DFT results

formula & symmetry & system & theory & remark & result & measured \\
\hline
TaZrN2 & P-6m2 & - & PET-OMat-S (machine-learned potential) & - & lowest zone-center optical phonon frequency (negative if imaginary) 143.7 cm-1 & - \\
TiPd2Zn & P4/mmm & - & MACE-MPA-0 (machine-learned potential) & - & volume per atom 15.1 A^3/atom & - \\
ScGa2AlO6 & Cm & - & r²SCAN & - & volume per atom 10.8 A^3/atom & - \\
half-Heusler TaFeSb & F-43m & -0.5% biaxial strain in the (001) plane & GLLB-SC & doubtful & electron effective mass m* 0.36 m_e & - \\
Sn5GeSi10 & P2 & -1% biaxial strain in the (100) plane & GFN1-xTB (tight binding) & - & volume per atom 24.2 A^3/atom & - \\
rhombohedral Sb & R-3m & +3.6% biaxial strain in the (0001) plane & PBE & - & theoretical Eg 0.00 eV & unstrained Sb (amorphous): band gap = 0.1 eV \\
double perovskite MgLa2TiO6 & - & +2% uniaxial strain along [100] & PBE & - & cell length a 5.689 Å; b lattice parameter 5.616 Å; c-axis lattice parameter 9.698 Å; theoretical density 5.894 g cm⁻³; mean NN distance 2.078 Å; shortest center-to-vertex distance in the O coordination polyhedron 1.973 Å & MgLa2TiO6 (P21/c): a = 5.564 Å (powder XRD, on the paper's own axes) \\
GaP & - & - & GFN1-xTB (tight binding) & - & G_VRH 39.59 GPa; Young's modulus E in the Hill approximation 99.62 GPa; energy difference ΔE with respect to the wurtzite phase -7.55 meV atom⁻¹; ν (Hill average) 0.258; empirical Vickers hardness estimate 5.977 GPa; polycrystalline longitudinal sound velocity 5.721 km s⁻¹ & shear modulus = 56.5 GPa, Young's modulus = 140 GPa, Poisson's ratio = 0.305 (298 K), Knoop hardness = 964 kgf/mm² (zincblende), longitudinal speed of sound = 6.3 km/s \\